Simulation summary

GaBrI₂ (space group Cm, no. 8)
functional: DFT-LDA
frequency of the lowest Γ-point optical mode (negative values denote imaginary frequencies): 33.57 cm⁻¹

Mn₈FeCoGa₂ (space group P1̄, no. 2)
functional: DFT (PBEsol)
remark: doubtful
theoretical density: 8.606 g/cm^3
nearest-neighbor distance averaged over all atoms: 2.408 Å
cell parameter a: 4.364 Å
cell length b: 5.490 Å
unit cell dimension c: 6.139 Å
average distance from Fe to its 12 nearest neighbors: 2.484 Å

Cd₂Sn₂As₂BiSb (space group C2, no. 5)
functional: DFT-LDA
frequency of the lowest Γ-point optical mode (negative values denote imaginary frequencies): 33.09 cm⁻¹

Zn₃SnSeTe₃ (space group P4/mmm, no. 123)
functional: HSEsol
calculated band gap: 0.00 eV

BeGa₂Te₃Se (space group P1, no. 1)
functional: hybrid DFT (HSE06)
V/N: 27.2 A^3/atom

VWAl (space group Cmcm, no. 63)
functional: DFT (PBEsol)
V/N: 14.3 A^3/atom

Cu₂GaAlO₄ (space group Pmma, no. 51)
functional: r2SCAN+D3(BJ)-ATM
V/N: 10.3 A^3/atom

ordered Sc₀.₇₅In₀.₂₅N (space group Cmmm, no. 65), (001) biaxial strain, ε = +4.5%
functional: hybrid DFT (HSE06)
calculated min. direct gap: 1.621 eV

Na₂GeClBr₃ (space group Immm, no. 71)
functional: DFT (r2SCAN)
calculated min. direct gap: 1.206 eV

HfTaNbMo₃ (space group Cmm2, no. 35), lattice fixed to that of TiTaNbMo₃
functional: DFT (PBEsol)
bulk resistivity at room temperature: 10.7 μΩ cm

Ta₂CB (space group P6̄m2, no. 187)
functional: MS1
V/N: 13.6 A^3/atom

Ag₄Si (space group I4̄2m, no. 121)
functional: DFT (PBEsol)
formation energy per atom: 0.07 eV atom⁻¹

Ga₆BAs₇ (space group R3m, no. 160)
functional: PET-MAD-S 1.6 (machine-learned potential)
polycrystalline shear modulus in the Voigt-Reuss-Hill approximation: 44.43 GPa
Young's modulus (Voigt–Reuss–Hill average): 109.8 GPa
elastic stiffness coefficient c11: 131.8 GPa
elastic stiffness coefficient c12: 39.73 GPa
elastic stiffness coefficient c13: 31.97 GPa
elastic stiffness coefficient c33: 151.9 GPa

Cd2Hg4SOTe4 (space group C2)
functional: SevenNet-0+D3(BJ) (machine-learned potential)
remark: doubtful: it relaxed to a cell whose proportions differ from the given one's by over 8%; without LO-TO splitting
top zone-centre optical mode: 338 cm⁻¹

HfS (space group P6₃/mmc, no. 194)
functional: hybrid DFT (HSE06)
frequency of the lowest Γ-point optical mode (negative values denote imaginary frequencies): 124.7 cm⁻¹

8H-SiC, external pressure of 6 GPa
functional: MEAM (force field)
V/N: 10.1 A^3/atom
experiment: SiC (8-layer polytype, P63mc) at ambient pressure: volume 10.34 Å³/atom (diffraction)